Computed values

According to RPBE, the (100) surface of GaAl4As5 (Imm2) (4.1 Å film) (remark: doubtful: the k-points may have missed a band edge, or a crossing of bands) has an electron affinity χ of 3.4 eV. According to HSE06@PBE, a nanosheet of ordered In₀.₅Ga₀.₅Se (P-3m1) (2 ML) has an electron affinity χ of 4.1 eV. According to PBEsol, Al1 As3 Ga2 (Cmc2₁) has an incompressibility of 71 GPa. According to PBE+D3(BJ), a neutral Sn vacancy in rutile SnO2 (P42/mnm) (24-atom cell) has a theoretical largest energy gap near the Fermi level of 0.907 eV and a theoretical ε(lowest unoccupied) − ε(highest occupied) of 0.000 eV. Experimentally, undoped SnO2 (rutile, P42/mnm) has a band gap of 3.54 eV (298 K, direct). At the PBEsol+D3 level, a (11-20)-oriented As1 Ga1 In1 Sb1 surface (R3m) (t_film = 4.4 Å) shows an E_vac − E_VBM of 5.0 eV. According to PBEsol, a (11-20)-oriented Ni1 Pt1 surface (R-3m) (t_film = 8.0 Å) has a mean NN distance of 2.518 Å, a z_max − z_min of the slab's atomic positions of 6.611 Å and a shortest interatomic distance of 2.456 Å. According to PBEsol, the point defect Si_Al (site 1 of 3) in ordered In₀.₂₅Al₀.₇₅N (P3m1) (1 out of 12) has a substitutional energy of 1.4 eV. At the PBE level, the point defect v_Ba⁰ in Ba2 Fe1 Nb1 O6 (Amm2) (30-site supercell, all Δμ = 0 relative to the elemental phases) (remark: not the ground state; doubtful) shows a defect formation energy of 5.7 eV. According to PBEsol+D3, a sheet of rhombohedral Bi2Se3 (R-3m) (1 layer) has a theoretical electronic band gap of 0.8 eV. When Bi2Se3 (tetradymite-type layered, R-3m) is measured, the optical gap is 0.52 eV (few layers, film, 6 layers, optical absorption). According to LAK, a (010)-oriented Pb4 Se5 Sn1 surface (R-3m) (t_film = 8.6 Å) (remark: doubtful: it includes the strain energy of another functional's geometry) has a surface energy per unit area of 0.2 J m-2. At the r2SCAN level, Hf2 Ni1 Pt1 Sn2 (R3m) shows an orientationally averaged effective hole mass (harmonic average) of 0.492 m_0. At the PBEsol level, the point defect Fe_Co in Co2 Hf1 (Fd-3m) (1 out of 16) shows a density of states N(E) averaged over approximately E_F ± 0.4 eV of 1.235 states/eV per atom. At the PBE level, a (110)-oriented zinc blende GaN surface (t_film = 6.4 Å) shows an E_vac − E_VBM of 5.8 eV. Experiment gives GaN (P63mc) an ionisation energy of 7.5 eV (p-type; sum of electron affinity and band gap). At the PBEsol level, ordered Sc₀.₇₅Al₀.₂₅N (Pmmm) (+0.75% biaxial strain in the (100) plane ({110} of the parent cubic lattice)) shows a lattice parameter a of 3.078 Å, a unit-cell parameter b of 4.450 Å and a c-axis lattice parameter of 6.210 Å. According to PBE, a (10-10)-oriented alpha-NiS surface (t_film = 6.0 Å) has a work function φ of 5.4 eV. At the MACE-MPA-0 (machine-learned potential) level, the point defect Ga_Cu in Ba2 Cu2 La1 O8 Ta1 (P4/mmm) (1 out of 4) shows a substitutional energy of -2.6 eV.